Calculated properties

Crystal; Symmetry; System; Functional; Remark; Result; experiment
orthorhombic CsCNO; Pnma; -; MACE-MPA-0 (machine-learned potential); -; volume 25.2 Å³ per atom; -
MoW3S8; Imm2; -1% biaxial strain in the (010) plane; r²SCAN+rVV10; doubtful; mean electron mass 0.56 electron masses; -
rhombohedral ordered In0.4Sc0.6N; R-3m; -; PET-OMAD-S (machine-learned potential); -; elastic constant C44 106.8 GPa; -
2H-WSe2; -; +0.5% (0001) biaxial strain; PBE+D3(BJ); -; strain normal to the (0001) plane -0.191 %; -
W2S3Se; P3m1; -; PBE+D3(BJ); -; volume 18.0 Å³ per atom; -
cubic SnS2; Pa-3; -; optB88-vdW; -; calculated band gap 0.00 eV; SnS2 (CdI2 type, berndtite, P-3m1): band gap = 2.2 eV
orthorhombic La2Ru6InSi3; Pmm2; [001] axis strained uniaxially by -3%; GGA-PBEsol; -; "density of states within about 0.4 eV of the Fermi level 0.837 states/eV per atom; uniaxial stress, positive in tension -3.623 GPa"; -
Mg2Zn3O5; Imm2; +2% uniaxial strain along [100]; GGA-PBEsol; -; "hole mass (harmonic mean over directions) 1.380 m_e; energy relative to the unstrained cell 1.584 meV/atom; uniaxial stress, positive in tension 2.179 GPa"; -
monoclinic HfGe4SiN8; C2/m; [001] axis strained uniaxially by -0.75%; GGA-PBE; -; hole mass (harmonic mean over directions) 0.464 m_e; -
tetragonal PbGe3; P-4m2; -; GGA-PBE; -; density of states within about 0.2 eV of the Fermi level 0.114 states/eV per atom; -
orthorhombic ordered Hf0.5Ti0.5Si2; Amm2; -3.6% (010) biaxial strain; GGA-PBE; doubtful; energy relative to the unstrained cell 32.22 meV/atom; -
orthorhombic RuCo2IrSi8; Pmmm; 12 GPa; GGA-PBE; -; density of states within about 0.4 eV of the Fermi level 0.333 states/eV per atom; -
CoN; F-43m; -2.4% uniaxial strain along [111]; GGA-PBE; -; "lattice constant a 4.241 Å; density 6.357 g/cm³; mean distance to the nearest neighbour 1.819 Å; shortest distance from Co to its first shell of neighbours 1.819 Å; longest distance from Co to its first shell of neighbours 1.842 Å; mean transverse strain 0.929 %"; unstrained CoN (F-43m): a = 4.28 Å (powder, X-ray diffraction)
rhombohedral MnSbO3; R3m; -3% (0001) biaxial strain; GGA-PBEsol; -; volume 12.0 Å³ per atom; -
cubic SrRu2NbO6; Fm-3m; -; SevenNet-0 (machine-learned potential); -; lowest optical phonon at the zone centre (negative if imaginary) -382.2 cm⁻¹; -
tetragonal Fe3C2; I4/mmm; +0.5% (001) biaxial strain; GGA-PBE; -; net moment 0.84 μB per atom; -
CdI2-type SnSe2; -; [1-100] axis strained uniaxially by +3%; revPBE+D3(BJ); -; "energy relative to the unstrained cell 6.099 meV/atom; uniaxial stress, positive in tension 2.598 GPa"; -
AlGaP2; P-4m2; -2.25% uniaxial strain along [110]; GGA-PBEsol; -; "energy relative to the unstrained cell 2.814 meV/atom; uniaxial stress, positive in tension -1.917 GPa"; -
rhombohedral Mn2NiCuSb2; R3m; [0001] axis strained uniaxially by +1.6%; GGA-PBEsol; -; volume 17.3 Å³ per atom; -
SrHf5; P2/m; -; PET-OMAD-S (machine-learned potential); without LO-TO splitting; top optical phonon 157 cm⁻¹; -
orthorhombic Ca3CdO4; Cmmm; [100] axis strained uniaxially by -0.5%; PET-OMAD-S (machine-learned potential); -; "energy relative to the unstrained cell 0.166 meV/atom; uniaxial stress, positive in tension -0.798 GPa"; -
cubic BaZrO3; Pm-3m; +2.4% uniaxial strain along [111]; rigid-ion Morse (force field); -; "energy relative to the unstrained cell 5.618 meV/atom; uniaxial stress, positive in tension 5.100 GPa"; -
hexagonal SrAuBi; P6_3/mmc; -; PBE+D3(BJ); -; calculated band gap 0.00 eV; -
Hf3Sn3N8; R3; -; BLYP; doubtful: it includes the strain energy of another functional's geometry; energy of formation -0.65 eV per atom; -
rhombohedral Li4AgInSn2; R-3m; -; PET-OMat-S (machine-learned potential); -; lowest optical phonon at the zone centre (negative if imaginary) 51.83 cm⁻¹; -
Ba2In2O5; Ima2; -2% uniaxial strain along [100]; GGA-PBEsol; doubtful; hole mass (harmonic mean over directions) 0.741 m_e; -
rhombohedral YInAlGaO6; R3; +1% (0001) biaxial strain; HSE06@PBE; -; calculated smallest direct gap 4.340 eV; -
Sr4Ni9O17; C2; -; PBE+U; -; net moment 0.47 μB per atom; -
tetragonal CsAlF4; I-4m2; -; GGA-PBEsol; -; volume 19.1 Å³ per atom; CsAlF4 (P-62m): volume = 16.12 Å³/atom (diffraction)
ZrTiTe4; -; sheet, -3% biaxial strain in its plane; GGA-PBEsol; -; "energy relative to the unstrained cell 15.10 meV/atom; mean in-plane stress, positive in tension -1.791 N/m"; -
YGaAl6N8; Pm; -; GGA-PBEsol; -; energy of formation -1.32 eV per atom; -
rhombohedral CdInAlO4; R3m; -; DFT-LDA; -; elastic Debye temperature 353.6 K; -